Computed values

## Y4Co4InGa (space group C2)
r2SCAN results
average distance from Ga to its 4 nearest neighbors: 2.563 Å
average distance from In to its 4 nearest neighbors: 2.702 Å

## L12 TiRh3, Ti-site As, 1 in 8
HISS results
DOS near E_F (about ±0.4 eV): 0.491 states/eV per atom

## CaLa2In (space group P4/mmm), neutral missing Ca atom, 32-atom cell
r2SCAN results
DOS near E_F (about ±0.4 eV): 1.002 states/eV per atom

## Zr2Ti3VN8 (space group Cm)
HSE06 results
DOS near E_F (about ±0.4 eV): 0.069 states/eV per atom

## Mg2Rh5GaB2 (space group P4/mbm), Ga-site Sn, 1 in 4
HSE06 results
substitutional energy: 0.66 eV

## MgRh6Si4 (space group P-6m2)
PBEsol+DMFT results
maximum long-time d-shell magnetic moment in the paramagnetic phase: 0.057 Bohr magnetons
largest instantaneous d-shell magnetic moment: 1.158 Bohr magnetons

## Te2Se (space group P63mc), isolated sheet, 2 layers
r²SCAN+D3(BJ) results
cleaving energy: 0.39 J/m^2

## Zr5Te4 (space group I4/m), Te-site P, 1 in 12
r²SCAN+SOC results
DOS near E_F (about ±0.4 eV): 0.667 states/eV per atom

## CaMg5La4 (space group P4/mmm), (110) slab, 11.1 Å film
HSE03 results
calculated bandgap: 0.00 eV

## ZrS2 (space group R-3m), sheet, 3 layers
LDA results
cleaving energy: 0.26 J/m^2

## WMoSSe3, isolated sheet
MS0 results
calculated max. energy gap near E_F: 1.577 eV
calculated electronic gap between occupied and empty levels: 1.577 eV

## La2Ir3CuP4 (space group P-4m2), neutral Cu-on-La antisite, 30-atom cell
PBEsol results
mean outward relaxation of the nearest neighbours around the defect: -0.038 Å
maximum host-atom displacement Δr_max: 0.675 Å

## Co3Ag2Cu2 (space group R3m)
PBEsol+DMFT results
maximum long-time d-shell magnetic moment in the paramagnetic phase: 1.219 Bohr magnetons
largest instantaneous d-shell magnetic moment: 1.732 Bohr magnetons
mass enhancement m*/m: 3.097

## Co2AgCu (space group R3m)
PBEsol results
heat of formation: 0.22 eV atom⁻¹

## Hf2PtSe3Te3 (space group Cm)
r²SCAN+D3(BJ) results
heat of formation: -0.95 eV atom⁻¹

## ZnTe (space group F-43m), V substituting for Zn, 1 in 16
WC results
M_tot per cell: 3 Bohr magnetons
highest spin magnetic moment among all atomic sites: 2.940 Bohr magnetons

## AlN (space group Fm-3m), Al-site Mn, 1 in 16
LDA+U results
M_tot per cell: 4 Bohr magnetons
highest spin magnetic moment among all atomic sites: 3.928 Bohr magnetons

## Sr2Ga6Al7Si (space group P1), far pair
r2SCAN results
DOS near E_F (about ±0.4 eV): 0.254 states/eV per atom
pair association energy (negative favors association): -0.019 eV

## K2SnI6 (space group P21/c)
HSE06@PBE results
calculated bandgap: 1.61 eV

## Y2Rh3Cu (space group R-3m), neutral missing Cu atom, 24-atom cell, from the pure elements
rev-vdW-DF2 results
remark: doubtful: it includes the strain energy of another functional's geometry
E_f: 1.96 eV

## Nb3Al2C (space group P4132), Nb-site Ca, 1 in 12
OFR2 results
remark: doubtful: it includes the strain energy of another functional's geometry
substitutional energy: 2.59 eV

## ordered chalcopyrite ZnSnP2, Sn-site Mo, 1 in 10
LDA results
M_tot per cell: 0.000 Bohr magnetons
highest spin magnetic moment among all atomic sites: 0.000 Bohr magnetons

## Ti3VAl2C2 (space group P-3m1)
rev-vdW-DF2 results
remark: doubtful: it includes the strain energy of another functional's geometry
heat of formation: -0.71 eV atom⁻¹

## Cs3AuGe4 (space group Pmmn)
PBEsol results
V/N: 35.1 Å³/atom
experiment: volume 35.69 Å³/atom (diffraction)

## CsZnAs (space group P-6m2), (11-20) slab, 6.3 Å film
vdW-DF3-opt1 results
valence band maximum below the vacuum level: 3.56 eV

## NaAcTe2, (11-20) film, about 9 Å thick ({110} on the underlying cubic axes)
PBEsol results
valence band maximum below the vacuum level: 4.49 eV

## Ba2Sr2N2FBr (space group P2/m)
SevenNet-0+D3(BJ) (machine-learned potential) results
shear modulus (VRH average): 21.06 GPa
Young's modulus (Voigt–Reuss–Hill average): 55.08 GPa
highest Γ-point phonon frequency of the simulation cell: 358.9 cm^-1
ν_VRH: 0.308
v_L (polycrystal): 3.904 km/s
transverse elastic wave velocity in the polycrystal: 2.058 km/s

## SrPtO3 (space group Cmcm), neutral missing O atom (4-fold site), 30-atom cell, from the pure elements
HSE06 results
remark: doubtful: it includes the strain energy of another functional's geometry
E_f: 2.95 eV

## LaRh6Ge3As (space group P-6m2), Ge-site Bi, 1 in 9
rVV10 results
DOS near E_F (about ±0.4 eV): 0.426 states/eV per atom

## Ag3Sn (space group Cmcm)
PET-OMat-S (machine-learned potential) results
V/N: 19.9 Å³/atom
experiment: Ag3Sn (Pmmn): volume 18.49 Å³/atom (diffraction)

## Rb2LiCrBr6 (space group P-3m1), (10-10) slab, 12.6 Å film
PBEsol results
net magnetic moment μ: 0.30 μ_B/atom

## CrIr2Ru3 (space group Amm2)
PBEsol results
heat of formation: -0.10 eV atom⁻¹